First-principles data

Q: What does HSE06 hybrid DFT give for RbBeI3 (C2/m)?
A: The lattice constant a is 12.93 Å, the lattice constant b is 10.25 Å and the lattice constant c is 6.284 Å.

Task: estimate the r2SCAN meta-GGA result for a copper substitutional on rhodium (Cu_Rh) in L12 TiRh3 (1 in every 24 substituted).
Answer: lattice constant a 3.816 Å, mean distance from the doped site to its 12 nearest neighbours 2.695 Å and change in volume per atom -0.384 %

Task: estimate the HSE06 hybrid DFT result for Sr3Ta2O8 (R-3m).
Answer: lattice constant a 5.989 Å, lattice constant c 20.00 Å, density 6.037 g/cm³, mean distance to the nearest neighbour 1.987 Å and mean distance from Ta to its 4 nearest neighbours 1.847 Å

Task: estimate the r2SCAN meta-GGA result for a lead substitutional on germanium (Pb_Ge) in ordered MoGe0.5Si1.5 (P4mm) (1 in every 4 substituted).
Answer: lattice constant a 3.257 Å, lattice constant c 8.055 Å, mean distance from the doped site to its 10 nearest neighbours 2.776 Å and change in volume per atom 3.261 %

Task: estimate the r2SCAN meta-GGA result for Cr2Co (I4/mmm).
Answer: lattice constant a 2.423 Å, lattice constant c 11.12 Å, density 8.286 g/cm³, mean distance to the nearest neighbour 2.423 Å and shortest distance between two atoms 2.423 Å

Task: estimate the r2SCAN meta-GGA result for Na2TlBiI6 (R3).
Answer: lattice constant a 8.096 Å and lattice constant c 22.38 Å

Q: What does r2SCAN meta-GGA give for Pt5In (C2/m)?
A: The lattice constant a is 4.886 Å, the lattice constant b is 8.537 Å, the lattice constant c is 4.854 Å, the density is 18.96 g/cm³, the mean distance to the nearest neighbour is 2.805 Å and the β of the conventional cell is 109.4 °.

Task: estimate the r2SCAN meta-GGA result for P substituting for Te in TlSe-type InGaTe2 (I4/mcm) (1 in 16).
Answer: lattice constant a 8.399 Å, lattice constant c 6.790 Å, mean distance from the doped site to its 2 nearest neighbours 2.376 Å and change in volume per atom -3.296 %

Q: What does r2SCAN meta-GGA give for a cadmium substitutional on indium (Cd_In) in ordered IrIn0.2Al0.8 (P4/mmm) (1 in every 4 substituted)?
A: The lattice constant a is 2.987 Å, the lattice constant c is 15.79 Å, the mean distance from the doped site to its 12 nearest neighbours is 2.913 Å and the change in volume per atom is -0.116 %.

Q: What does r2SCAN meta-GGA give for a vanadium substitutional on titanium in Y2TiInN (P4/mmm) (16.7% V substitution)?
A: The lattice constant a is 4.917 Å, the lattice constant c is 4.135 Å, the mean distance from the doped site to its 2 nearest neighbours is 2.097 Å and the change in volume per atom is -0.344 %.

Task: estimate the r2SCAN meta-GGA result for a germanium substitutional on aluminum (Ge_Al) (site 2 of 3) in InAl5As6 (P-4m2) (20% Ge substitution).
Answer: lattice constant a 4.098 Å, lattice constant c 17.16 Å, mean distance from the doped site to its 4 nearest neighbours 2.496 Å and change in volume per atom 1.263 %

Task: estimate the r2SCAN meta-GGA result for a bismuth substitutional on manganese (Bi_Mn) in Ca2MnO3 (P-3m1) (1 in every 4 substituted).
Answer: lattice constant a 3.406 Å, lattice constant c 8.032 Å, mean distance from the doped site to its 6 nearest neighbours 2.458 Å and change in volume per atom 5.097 %

Task: estimate the DFT (PBEsol) result for BaPbTi2O6 (Amm2).
Answer: lattice constant a 3.914 Å, lattice constant b 7.848 Å and lattice constant c 8.218 Å

Task: estimate the r2SCAN meta-GGA result for a magnesium substitutional on zinc (Mg_Zn) in Y2ZnAl (Fm-3m) (1 in every 8 substituted).
Answer: lattice constant a 7.203 Å, mean distance from the doped site to its 8 nearest neighbours 3.205 Å and change in volume per atom 0.911 %

Q: What does r2SCAN meta-GGA give for ordered Ta0.125Nb0.875P (Cmm2)?
A: The lattice constant a is 6.676 Å, the lattice constant b is 6.681 Å and the lattice constant c is 11.43 Å.

Task: estimate the r2SCAN meta-GGA result for ordered In0.25Ga0.5Al0.25P (P-42m).
Answer: lattice constant a 5.561 Å and lattice constant c 5.581 Å

Task: estimate the r2SCAN meta-GGA result for a platinum substitutional on copper (Pt_Cu) in Pd5CuIn2 (Pbam) (1 in every 4 substituted).
Answer: lattice constant a 5.579 Å, lattice constant b 11.11 Å, lattice constant c 4.066 Å, mean distance from the doped site to its 12 nearest neighbours 2.827 Å and change in volume per atom 0.690 %

Q: What does r2SCAN meta-GGA give for YbRhIn5 (P4/mmm)?
A: The lattice constant a is 4.621 Å and the lattice constant c is 7.452 Å.
Experimentally, it has a = 4.604, c = 7.447 Å (single crystal, single-crystal X-ray diffraction).

Task: estimate the r2SCAN meta-GGA result for Zr substituting for Sn in chalcopyrite CdSnAs2 (I-42d) (1 in 8).
Answer: lattice constant a 6.144 Å, lattice constant c 12.03 Å, mean distance from the doped site to its 4 nearest neighbours 2.607 Å and change in volume per atom -0.100 %

Q: What does r2SCAN meta-GGA give for Ag3P11 (Cm)?
A: The lattice constant a is 13.05 Å, the lattice constant b is 7.590 Å and the lattice constant c is 6.634 Å.

Task: estimate the DFT (PBEsol) result for Sn substituting for In in PaRu2In (I4/mmm) (under -0.8% of biaxial strain in the (001) plane, 12.5% Sn).
Answer: lattice constant a 4.630 Å, lattice constant c 6.741 Å, mean distance from the doped site to its 8 nearest neighbours 2.835 Å and change in volume per atom 0.581 %

Q: What does r2SCAN meta-GGA give for Nb4GaC2P (P-6m2)?
A: The lattice constant a is 3.239 Å, the lattice constant c is 12.41 Å, the density is 7.311 g/cm³, the mean distance to the nearest neighbour is 2.323 Å and the shortest distance between two atoms is 2.183 Å.

Q: What does r2SCAN meta-GGA give for a titanium substitutional on tantalum (Ti_Ta) in K4Ta3BiO12 (Im-3m) (1 in every 6 substituted)?
A: The lattice constant a is 8.047 Å, the mean distance from the doped site to its 6 nearest neighbours is 1.996 Å and the change in volume per atom is -0.341 %.

Task: estimate the r2SCAN meta-GGA result for an arsenic substitutional on aluminum (As_Al) (next to 6 Al and 8 Ru) in Ru2Al3 (I4/mmm) (3.7% As substitution).
Answer: lattice constant a 3.074 Å, lattice constant c 14.31 Å, mean distance from the doped site to its 14 nearest neighbours 2.793 Å and change in volume per atom 0.012 %